Formula  Space group  System  Functional  Remark  Result  lab value
LaIrH<sub>6</sub>  R-3m  (11-20)-plane biaxial strain: +2.4%  vdW-DF-cx  -  strain-induced change in total energy 4.997 meV atom⁻¹; average in-plane normal stress (+ tensile, − compressive) 3.534 GPa  -
L10 MnPd  -  (001)-plane biaxial strain: -0.5%  r²SCAN  -  N(E) within ~0.4 eV of E<sub>F</sub> 0.326 states/eV per atom; maximum phonon frequency at Γ (simulation cell) 213.4 cm^-1; highest spin magnetic moment among all atomic sites 4.238 μ_B; strain-induced change in total energy 0.294 meV atom⁻¹; average in-plane normal stress (+ tensile, − compressive) -0.582 GPa  unstrained MnPd (CuAuI type, P4/mmm): ordered moment = 4.4 μB (for Mn, 298 K, neutron diffraction)
Sc<sub>2</sub>O<sub>2</sub>S  P-3m1  -  PBEsol  -  average volume per atom 13 Å3/atom  Sc2O2S (P63/mmc): volume = 13.43 Å³/atom (diffraction)
ZrNi<sub>6</sub>P<sub>4</sub>  P-6m2  -  PBEsol  -  ρ(300 K) 59 μΩ cm  -
Sr<sub>2</sub>Cu<sub>2</sub>NiO<sub>2</sub>Se<sub>2</sub>  I4/mmm  -  PBEsol  -  average volume per atom 16 Å3/atom  -
Ta<sub>5</sub>NbN<sub>6</sub>  I4/mmm  -  r²SCAN  doubtful: the cell and its end members may not have kept one structure  enthalpy of mixing ΔH<sub>mix</sub> from the Pm-3m end members NbN and TaN -2.664 meV atom⁻¹  -
ZnScSe<sub>2</sub>  R-3m  -  HSE06  -  N(E) within ~0.2 eV of E<sub>F</sub> 0.392 states/eV per atom; Fermi velocity averaged over the Fermi surface 4.297 10⁵ m/s  -
Sc<sub>3</sub>PdGa<sub>5</sub>  P-62m  -  HSE06  -  frequency of the lowest Γ-point optical mode (negative values denote imaginary frequencies) 97.60 cm^-1  -